r2SCAN+rVV10 predicts that the barium nickel fluoride BaNiF6 [No. 166] (ε_[1-100] = +2%, uniaxial) has a computed energy band gap of 2.06 eV.
HSE gives ordered PbSe0.5S0.25Te0.25 [No. 8] (ε_[001] = +2%, uniaxial) a computed energy band gap of 0.97 eV.
M06 gives Cd2HgSe2Te [No. 8] a computed energy band gap of 0.66 eV.
LDA gives AlB4N5 [No. 119] a computed energy band gap of 3.25 eV.
As measured, AgAlSe2 (chalcopyrite, I-42d) has a band gap of 2.55 eV. GGA-PBEsol predicts that AgAlSe2 [P42/m] has a computed energy band gap of 2.28 eV.
HSE predicts that intermetallic ScZrW4 [No. 216] ((111)-plane biaxial strain: -0.75%) has a computed energy band gap of 0.00 eV.
revM11 predicts that ordered Cs1.5Rb0.5AuSb [No. 6] has a computed energy band gap of 5.37 eV.
revM06 predicts that the calcium scandium oxide Ca2Sc2O5 [No. 12] has a computed energy band gap of 6.97 eV.
r²SCAN gives ordered Cd0.5Mg0.25Zn0.25S0.5Se0.5 [No. 6] a computed energy band gap of 1.80 eV.
HSE06+D3(BJ) gives ordered SnS1.5Te0.5 [No. 164] ((0001)-plane biaxial strain: +1%) a computed energy band gap of 1.11 eV.
M06-SX predicts that HgGePAs [No. 24] has a computed energy band gap of 0.37 eV.
HISS gives intermetallic Ta2Mn [No. 11] a computed energy band gap of 0.00 eV.
LDA predicts that MoFe2AlN [P4/mmm] has a computed energy band gap of 0.00 eV.
rMGGAC gives ordered Ba0.5Sr0.5Ag2S2 [No. 12] a computed energy band gap of 1.60 eV.
Experiment gives Ta2AlC (P63/mmc) a band gap of 0 eV (211 MAX phase, a metal, no gap). HISS+SOC gives Ta2AlC MAX phase a computed energy band gap of 0.00 eV.
optB86b-vdW gives the scandium titanium oxide ScTiO [No. 129] a computed energy band gap of 0.00 eV.
In experiments on MoAl2 (phase not stated), the band gap is 0 eV (metallic, no gap). HSE predicts that intermetallic MoAl2 [No. 123] has a computed energy band gap of 0.00 eV.
GGA-PBEsol predicts that the strontium magnesium antimonide Sr2MgSb2 [No. 36] (ε_[001] = -2.4%, uniaxial) has a computed energy band gap of 0.60 eV.
Experimentally, H2CdO2 (P-3m1) has a band gap of 4.45 eV (nanostructure, 40 nm, optical absorption). evGW@r2SCAN predicts that H2CdO2 [Cm] (+3% biaxial strain in the (001) plane) has a computed energy band gap of 4.53 eV.
GGA-PBEsol gives the scandium silver silicide ScAg5Si [No. 123] (at the lattice parameters of ScPt5Si) a computed energy band gap of 0.00 eV.
rSCAN gives intermetallic AlPtNiZn [No. 119] a computed energy band gap of 0.00 eV.
BEEF-vdW gives cubic Laves phase TaCr2 (ε_[111] = +2%, uniaxial) a computed energy band gap of 0.00 eV.
Measurements on PtO2 (P-3m1) find a band gap of 1.8 eV (nanostructure, quoted from Jin et al.). r2SCAN+D3(BJ) predicts that alpha-PtO2 [No. 164] has a computed energy band gap of 1.69 eV.
DD-RSH-CAM predicts that RbNaBr2 [P4/nmm] has a computed energy band gap of 6.95 eV.
HSE gives Li6PO5Br [No. 216] a computed energy band gap of 6.97 eV.
TASK predicts that CsSnF2Br [No. 8] (uniaxial strain ∥ [010]: +1.5%, transverse dimensions constant) has a computed energy band gap of 4.27 eV.
TASK gives Hf3S2Se3Te [No. 156] (under biaxial strain of -2.4% in the (0001) plane, other dimensions fixed) a computed energy band gap of 0.00 eV.
r2SCAN+D3(BJ) predicts that HgGaSeI [No. 156] has a computed energy band gap of 0.99 eV.
PBEsol+DMFT predicts that the copper niobium antimonide CuNb2Sb3 [No. 115] (ε_[001] = -0.75%, uniaxial) has a computed energy band gap of 0.00 eV.
HSE predicts that Ti2Al2CN [No. 44] has a computed energy band gap of 0.00 eV.
r2SCAN-L gives the calcium palladium phosphide CaPd2P4 [No. 139] a computed energy band gap of 0.00 eV.
PBEsol+D3 predicts that the cesium barium chloride CsBaCl3 [No. 127] has a computed energy band gap of 5.00 eV.